crystal  space group  system  functional  result  observed
La3AgSiS7  P63  P incorporated on the S sublattice (site 1 of 3), 3.57% P  HSEsol  calculated maximum gap around the Fermi energy 1.713 eV; calculated E_LUMO − E_HOMO 0.942 eV; M_tot per cell 1 Bohr magnetons; max. atomic spin moment ms 0.303 Bohr magnetons  -
BaZrO3  Cmmm  under +0.8% of biaxial strain in the (110) plane  HSE06@PBE  calculated maximum gap around the Fermi energy 4.900 eV; calculated E_LUMO − E_HOMO 4.900 eV  unstrained BaZrO3 (Pm-3m): band gap 5.02 eV (powder, diffuse reflectance)
Ga4TeSe3  P3m1  -  HSE06@PBE  calculated maximum gap around the Fermi energy 1.096 eV; calculated E_LUMO − E_HOMO 1.096 eV  -
SiO2  I41/amd  neutral O vacancy, 30-atom cell  GGA-PBE  calculated maximum gap around the Fermi energy 3.461 eV; calculated E_LUMO − E_HOMO 3.461 eV  undoped SiO2 (amorphous, fused silica): band gap 8.7 eV
PbSiC2  P-4m2  -  PBE+D3  calculated maximum gap around the Fermi energy 0.890 eV; calculated E_LUMO − E_HOMO 0.890 eV  -
elpasolite Cs2AgInCl6  -  -  GGA-PBE  calculated maximum gap around the Fermi energy 1.028 eV; calculated E_LUMO − E_HOMO 1.028 eV  -
BN  F-43m  -  PBE+D3  calculated maximum gap around the Fermi energy 4.451 eV; calculated E_LUMO − E_HOMO 4.451 eV  band gap 6.0 eV (cubic)
InGaAl2N4  Pm  neutral Al-on-In antisite defect, 32-atom cell  HSE06@PBE  calculated maximum gap around the Fermi energy 3.374 eV; calculated E_LUMO − E_HOMO 3.374 eV  -